Simulation summary

Crystal, Space group, System, Functional, Remark, Volume [Å³/atom], experiment
monoclinic CoPt₂Mg, C2/m, -, HSE06, -, 15, -
monoclinic CoBa₃O₆, C2/m, -, r2SCAN+rVV10, -, 16, -
NiAs-type TiS, -, -, r²SCAN, -, 15, volume 15.18 Å³/atom (diffraction)
hexagonal NiYAs, P6̄m2, -, HSE06, -, 18, -
orthorhombic TaMo₂TiSi₄, Pmm2, +1.5% strain applied along the [010] axis, PBEsol, -, 15, -
monoclinic ThLaN₂I, P2₁/m, -, r²SCAN, -, 26, -
hexagonal YAgO₂, P6₃/mmc, -, PBEsol, -, 14, -
Cs2ScAlTe4, C2, -, HSE06, -, 44, -
monoclinic Cu₆Pt₃Ni₂Co, C2/m, -, SevenNet-0 (machine-learned potential), -, 13, -
Ti3S2Se4, P3m1, -0.5% biaxial strain in the (0001) plane, LDA, -, 19, -
orthorhombic ordered Cd₀.₅Hg₀.₂₅Zn₀.₂₅S, Pmm2, -, r2SCAN+SOC, -, 24, -
monoclinic Sn₂HfS₅Se, Cm, -1.5% strain applied along the [001] axis, r2SCAN+D3(BJ), -, 23, -
orthorhombic ordered ZnS₀.₂Se₀.₆Te₀.₂, Imm2, -, Stillinger-Weber (force field), -, 23, -
tetragonal TaRhO₄, I4₁md, -, r²SCAN, -, 11, -
orthorhombic ordered Ba₀.₅Sr₀.₅LaAu₄, Immm, -, HSE06, -, 26, -
cubic CdMn₃N, Pm3̄m, -, r²SCAN, not the ground state, 13, -